r²SCAN run on Sc6Zr2N [P-3m1] finished: calculated band gap = 0.00 eV
HSE run on Hf6RuMo11O48 [Cm] finished: calculated band gap = 2.54 eV
DD-r²SCANH with spin-orbit coupling run on Cs3AcF6 [P21/c] finished: calculated band gap = 10.38 eV
HSE run on rock salt NiO finished: calculated band gap = 4.59 eV [lab value: band gap 4.2 eV (probably from optical gap)]
r²SCAN+rVV10 run on Tl2SiSe3 [P-1] finished: calculated band gap = 1.73 eV [lab value: Tl2SiSe3 (phase not stated): band gap 2.1 eV]
HSE run on Be35RhO36 [P3m1] finished: calculated band gap = 3.59 eV
an optimally tuned hybrid with spin-orbit coupling run on CsYF4 [Cmcm] finished: calculated band gap = 11.37 eV
HSE run on Zn3Al2S6 [C2] finished: calculated band gap = 3.73 eV
HSE run on HfSi53 [F-43m] finished: calculated band gap = 1.21 eV
HSE run on Zn3(AsO4)2 [P21/c] finished: calculated band gap = 4.38 eV
r²SCAN+rVV10 run on SnGe3 [P-4m2] finished: calculated band gap = 0.00 eV
r²SCAN run on Zr5Ge2C3 [R-3m] finished: calculated band gap = 0.00 eV
B3LYP run on Zn8In7BP8S8 [R3m] finished: calculated band gap = 1.77 eV
r²SCAN run on Ti(SO3)2 [P-3], no spin finished: calculated band gap = 2.03 eV
G0W0 with spin-orbit coupling run on TiGeO4 [Cmmm] finished: calculated band gap = 3.19 eV
HSE run on CuNbN2 [R-3m] finished: calculated band gap = 1.16 eV [lab value: optical gap 1.3 eV (optical absorption onset)]
r²SCANh run on MgBe15Te8S8 [C2] finished: calculated band gap = 3.12 eV
HSE run on Pt3V(SO4)4 [P-1] finished: calculated band gap = 3.05 eV
HSE run on Ca5AlTi3TaSi5O25 [P-1] finished: calculated band gap = 4.69 eV
r²SCANh run on InAsTe3 [P21/m] finished: calculated band gap = 0.34 eV
r²SCAN+rVV10 run on zircon-type ScVO4 finished: calculated band gap = 3.02 eV [lab value: optical gap 3.49 eV (77 K, lowest band of the luminescence excitation spectrum)]
HSE run on ordered CdTe0.8Se0.2 [P3m1] finished: calculated band gap = 1.15 eV [lab value: CdTe0.8Se0.2 (alloy, F-43m): band gap 1.43 eV (photoluminescence)]
r²SCAN run on Y2IrO6 [P321] finished: calculated band gap = 0.89 eV
an optimally tuned hybrid run on Nd2Si2O7 [P21/c] (remark: 4f levels left out) finished: calculated band gap = 7.70 eV